| Crystal | Space group | System | Functional | Volume [Å3/atom] | expt. |
|---|---|---|---|---|---|
| PtCo₂Ir | C2/m | -1% biaxial strain in the (001) plane | PET-OMat-S (machine-learned potential) | 13.1 | - |
| TaBiO₄ | I-4m2 | at 5 GPa | RPBE | 15.9 | TaBiO4 (Pnna) at ambient pressure: volume 13.72 Å³/atom (diffraction) |